DFT results

Experimentally, Al2 Ga1 N3 (alloy, P63mc) has a band gap of 4.87 eV (film, optical transmittance and reflectance). Calculations on tetragonal Al2 Ga1 N3 [I4/mmm, #139] ((001) biaxial strain, ε = -2.4%) with rSCAN yield a computed direct gap Eg,dir of 4.264 eV.

Calculations on cubic gallium orthoniobate [F-43m, #216] with LDA yield a computed E_gap of 5.0 eV.

Calculations on monoclinic Ge3 Si3 Sn2 [Pm, #6] with ωB97X (remark: doubtful) yield a computed direct gap Eg,dir of 5.029 eV.

With r²SCAN+SOC, we obtain for orthorhombic C1 Ga1 Ti3 [Cmcm, #63] (uniaxial strain ε = -0.8% along [001]) a DOS near EF (about ±0.2 eV) of 0.615 states/eV per atom, a strain energy of 0.848 meV/atom and a uniaxial tensile stress (negative in compression) of -2.472 GPa.

With rVV10, we obtain for orthorhombic Al2 Te5 [Cmc2_1, #36] ((001) biaxial strain, ε = +1%) (remark: without LO-TO splitting) a highest optical phonon frequency at Γ of 355 cm⁻¹.

With DD-r²SCANH, we obtain for monoclinic Br4 I2 In1 Mg1 Tl1 [C2, #5] a computed direct gap Eg,dir of 4.132 eV.

With PET-OMat-S (machine-learned potential), we obtain for In4GaAs3Sb2 [R3m] (at 6 GPa) a V/N of 28 Å^3/atom.

With HSE06, we obtain for BaTl2Te4 [Cccm] an E_f of -0.7 eV/atom.

With MACE-MPA-0 (machine-learned potential), we obtain for CsAgSn2O3 [C2] (remark: without LO-TO splitting) a highest optical phonon frequency at Γ of 546 cm⁻¹.

Calculations on triclinic Ag1 Au1 Pd3 Sn1 [P1, #1] with PET-OMat-S (machine-learned potential) yield a bulk elastic modulus of 130 GPa.

With HSE06, we obtain for ilmenite-type lithium metaniobate [R-3, #148] a softest optical mode frequency at q = 0 (negative if unstable) of 170.7 cm⁻¹.

Calculations on Ti6Mn3Al2Tl [Cmmm] with r2SCAN yield a DOS near EF (about ±0.4 eV) of 0.488 states/eV per atom.

Calculations on monoclinic Cs2 H6 K1 N3 [Cm, #8] with PBEsol yield a computed E_gap of 2.0 eV.

Calculations on tetragonal Ga2 Se2 Te1 [I4_1md, #109] ((110) biaxial strain, ε = -3%) with PBEsol yield a computed direct gap Eg,dir of 1.508 eV.

Calculations on trigonal Ir2 Ru1 Si2 [P-3m1, #164] with LDA yield a V/N of 14 Å^3/atom.

Calculations on wurtzite AlN [P63mc] (-1.6% biaxial strain in the (11-20) plane) with r2SCAN yield a strain energy of 7.382 meV/atom and a ⟨σ∥⟩ (tension positive) of -6.855 GPa.

With PBEsol, we obtain for monoclinic Al1 In2 P3 [Cm, #8] (remark: without LO-TO splitting) a highest optical phonon frequency at Γ of 394 cm⁻¹.

With r2SCAN, we obtain for hexagonal Ca3 Si5 [P-62m, #189] a phonon resistivity ρph perpendicular to c at T = 300 K of 84.97 uOhm cm, a phonon contribution to the c-axis resistivity at 300 K of 55.08 uOhm cm, an EPC constant λ of 0.479 and an average distance an electron travels between collisions at 300 K of 4.949 nm.

With r²SCAN+D3(BJ)-ATM, we obtain for Ag3In2GaTe6 [C2] an AgGaTe2–AgInTe2 mixing energy (P-4m2 endmembers as reference) of -1.063 meV/atom.

When NbN (P63/mmc) is measured, the volume is 10.55 Å³/atom (diffraction). With LDA, we obtain for anti-NiAs-type niobium(III) nitride a V/N of 10 Å^3/atom.

With r2SCAN, we obtain for trigonal Al3 Cu4 Ir1 [P3m1, #156] a V/N of 13 Å^3/atom.

Calculations on trigonal As3 In4 Sb1 [P3m1, #156] with PBEsol yield a computed E_gap of 0.0 eV.

Calculations on hcp Co [P63/mmc] (-1% uniaxial strain along [1-100]) with EAM (force field) yield a strain energy of 0.808 meV/atom and a uniaxial tensile stress (negative in compression) of -2.320 GPa.

With PBEsol+SOC, we obtain for monoclinic O5 Ru2 [C2/m, #12] a DOS near EF (about ±0.2 eV) of 0.387 states/eV per atom.

Calculations on orthorhombic Al1 As2 Ga3 P2 [Pmm2, #25] (under 0.5 GPa) with HSE06 yield a computed E_gap of 1.9 eV.

With r²SCAN+SOC, we obtain for cubic Mn8 N1 [Fm-3m, #225] a net magnetic moment μ of 3.2 μB/atom.

Calculations on tetragonal Cu1 Ga2 Rh1 [I-4m2, #119] with HSE06 (remark: without LO-TO splitting) yield a highest optical phonon frequency at Γ of 213 cm⁻¹.

Calculations on tetragonal Sc4 Se3 Si1 [I4/mmm, #139] (uniaxial strain ε = +1% along [100]) with PET-OMAD-S (machine-learned potential) yield a strain energy of 1.209 meV/atom and a uniaxial tensile stress (negative in compression) of 1.934 GPa.

With PET-MAD-S 1.6 (machine-learned potential), we obtain for rhombohedral Al2 Ga1 In2 P5 [R3m, #160] a C44 of 34.70 GPa, a Voigt-Reuss-Hill Poisson ratio ν_VRH of 0.272, a HV (empirical estimate) of 5.893 GPa, a vL (polycrystal) of 5.765 km s⁻¹, a vt (polycrystal) of 3.225 km s⁻¹ and an elastic-constant Debye temperature TD of 378.6 K.

With HSE06, we obtain for monoclinic Ca2 Cl3 O2 [C2/m, #12] (uniaxial strain ε = -2% along [100]) a computed E_gap of 0.0 eV.

With PET-OMAD-S (machine-learned potential), we obtain for monoclinic Br5 Cl1 N2 Y4 [Cm, #8] a vt (polycrystal) of 1.647 km s⁻¹ and an elastic-constant Debye temperature TD of 185.8 K.

Calculations on cubic Au1 Cu1 Sn1 [F-43m, #216] with SevenNet-0 (machine-learned potential) (remark: without LO-TO splitting) yield a highest optical phonon frequency at Γ of 132 cm⁻¹.